Na3As (P63cm): calculated and measured properties

### Formation energy
| source | value | notes |
|---|---|---|
| DFT-r2SCAN | -0.552 eV/atom | calculated |
| r2SCAN+rVV10 | -0.545 eV/atom | calculated |
| DFT-HSE06 | -0.477 eV/atom | calculated |
| HSEsol | -0.478 eV/atom | calculated |
| expt. | -200 kJ/mol, or -0.53 eV/atom | formation enthalpy, powder, experimental enthalpy quoted from thermochemical tables |